## rhombohedral Co2IrAl4 in R-3m
LAK results
remark: doubtful: it includes the strain energy of another functional's geometry
formation energy: -0.47 eV atom⁻¹

## cubic LaHg2Tl in Fm-3m
PBEsol results
cell volume per atom: 25.6 Å^3/atom

## Tl2ZnS2 in Ibam
revTPSS results
remark: doubtful: it includes the strain energy of another functional's geometry
formation energy: -0.43 eV atom⁻¹

## orthorhombic RuPd3Pt2Si3 in Amm2
PBEsol results
θ_D from the mean sound velocity: 308.9 K

## trigonal Hf2Mo3N4 in P-3m1
PBEsol results
cell volume per atom: 11.3 Å^3/atom

## monoclinic Si2H2Cl4 in P21/c, same cell size and shape as Ge2H2Cl4
r2SCAN+rVV10 results
remark: doubtful
average electron effective mass: 1.78 m_0

## monoclinic La6GeTe3S2 in C2/m, uniaxial [010] strain of -1.2%
PET-OMat-S (machine-learned potential) results
energy relative to the unstrained structure: 0.780 meV/atom
tension-positive uniaxial stress: -0.668 GPa

## monoclinic Ga7AlN8 in Cm, under an applied pressure of 2 GPa
r2SCAN results
orientationally averaged effective hole mass (harmonic average): 0.573 m_0

## rhombohedral RbBiSTe in R3m
optPBE-vdW results
remark: doubtful
orientationally averaged effective hole mass (harmonic average): 0.375 m_0

## cubic HfScIr2 in Fm-3m
LDA results
average DOS within approximately ±0.4 eV of the Fermi level: 0.705 states/eV per atom

## tetragonal Ti3Cr2C2N3 in I4mm
PET-OMat-S (machine-learned potential) results
elastic modulus C44: 111.6 GPa
polycrystalline Poisson's ratio ν (Hill average): 0.244
longitudinal wave speed c_L in a polycrystal: 8.561 km/s
v_t (polycrystal): 4.983 km/s
θ_D from the mean sound velocity: 778.2 K

## tetragonal LaLuV2O8 in I-4m2, -1.6% equibiaxial strain in (100)
PBEsol results
average electron effective mass: 1.14 m_0

## rhombohedral Zn6S3Se2Te in R3m
HSE06 results
calculated smallest direct gap: 1.269 eV

## Ga2SiSe in Aem2
MACE-MPA-0 (machine-learned potential) results
formation energy: -0.20 eV atom⁻¹

## La8Y2Sb2SeS3 in C2/m
r2SCAN results
calculated band gap: 0.00 eV

## rhombohedral thallium antimony telluride in R-3m
r2SCAN results
cell volume per atom: 34.2 Å^3/atom
measured: volume = 32.93 Å³/atom (diffraction)

## MgCdZn2S4 in I-42m
TASK results
average electron effective mass: 0.27 m_0

## tetragonal AuZn2Pb in P4/mmm
HSE06 results
remark: doubtful: it includes the strain energy of another functional's geometry
formation energy: 0.00 eV atom⁻¹

## rhombohedral InMoN2 in R-3m
PET-OMAD-S (machine-learned potential) results
remark: without LO-TO splitting
maximum zone-center phonon frequency (no LO-TO splitting): 526 cm-1

## cubic silicon tetrafluoride in I-43m
r2SCAN+D3(BJ) results
remark: doubtful: two programs disagree under rVV10
cell volume per atom: 14.8 Å^3/atom
measured: volume = 15.83 Å³/atom (diffraction)

## rhombohedral Hg2Zn3Se5 in R3m
SevenNet-0 (machine-learned potential) results
K_0: 49 GPa

## tetragonal strontium stannate in I4/mcm
rMS-RPBEl results
average electron effective mass: 0.29 m_0

## tetragonal Sc5Ag4In in P4/mmm
LDA results
average DOS within approximately ±0.2 eV of the Fermi level: 0.893 states/eV per atom

## rhombohedral CaMnF6 in R-3
PET-OMat-S+D3(BJ) (machine-learned potential) results
cell volume per atom: 14.5 Å^3/atom